DFT results

1. MgBe2Zn2S5 (R3m, No. 160), (10-10)-plane biaxial strain: -3%, cell clamped out of plane: PBEsol directionally averaged hole effective mass (harmonic mean) 0.515 m_0, strain energy 21.12 meV per atom, mean in-plane stress (negative in compression) -6.532 GPa
2. Pd6AuCu2Sn3 (Pmmm, No. 47), under biaxial strain of -0.75% in the (010) plane: r²SCAN density of states N(E) averaged over approximately EF ± 0.4 eV 0.432 states/eV per atom, strain energy 0.799 meV per atom, mean in-plane stress (negative in compression) -1.038 GPa
3. Bi2Se2Te (R3m): evGW0@r²SCAN computed smallest direct gap 0.784 eV; vs lab value: Bi2Se2Te (alloy, R-3m): band gap 0.25 eV (ARPES at 10-80 K)
4. Nb6W (R-3, No. 148): PBEsol volume per atom 17.2 Å^3/atom
5. Mg3Zn3S4Te2 (P3m1): LC-ωPBE computed Eg 5.85 eV
6. K2CoAs2 (Cmcm, No. 63): PBE heat of formation -0.31 eV/atom
7. CuBiTe (C2/c): PBEsol heat of formation -0.01 eV/atom
8. CsTlAg2Br4 (I222, No. 23): PBEsol (remark: without LO-TO splitting) highest optical phonon frequency at Γ 232 1/cm
9. NiAg2Cu5 (Pmmm, No. 47): r²SCAN lattice parameter along the a axis 2.677 Å, length of lattice vector b 5.305 Å, c 7.246 Å, density ρ 9.554 g/cm^3, average nearest-neighbor distance 2.596 Å
10. Y6AgIn5 (Cmmm, No. 65): PBEsol heat of formation -0.52 eV/atom
11. Ni3GeS2 (P6_3/mmc, No. 194): PBEsol+DMFT largest persistent d-electron local moment in the paramagnet 0.190 μB, max. instantaneous d moment 1.043 μB, mass enhancement m*/m 1.500
12. BaCaMnCoO5 (I4/mmm, No. 139), -1% [001] uniaxial strain: r²SCAN magnetic moment 0.78 μB/atom
13. PtNi2Cu3 (Amm2, No. 38): PET-OMat-S (machine-learned potential) (remark: without LO-TO splitting) highest optical phonon frequency at Γ 253 1/cm
14. L12 PdCu3 (Pm-3m, No. 221), -1.5% [110] uniaxial strain: PBEsol volume per atom 12.2 Å^3/atom; vs lab value: unstrained PdCu3 (Pm-3m): volume 12.56 Å³/atom (diffraction)
15. NbTa4PtAl2 (Pm, No. 6), lattice parameters set to NbMo4PtAl2 values: r²SCAN (remark: doubtful: the result may have an error that comes from the set-up or the analysis) mean radius of the first coordination shell around the tantalum site 2.759 Å
16. PbHgTe2 (C2/m, No. 12): AM05 computed Eg 0.00 eV